Computed values

Compound	Space group	Method	Atomic volume [Å3/atom]	expt.
InZnNO	Pca2_1	PBEsol	13.6	-
zirconium tetrafluoride	P2_1/c	r2SCAN	12.0	ZrF4 (P42/m): volume = 12.04 Å³/atom (293 K, diffraction)
Ta5NbIn2	I4/mmm	HSE06	18.7	-
Al2Ru3TaTi4	P4mm	r2SCAN	15.3	-
Ir4Ta2ScYSb3P	Pm	HSE06	20.0	-
V2PtSi2	P4/mbm	vdW-DF3-opt2	13.4	-
MnCuBaSe3	Cmcm	PBEsol	22.0	-
V2Ag3LiK2O8	P-4	PBEsol	14.3	-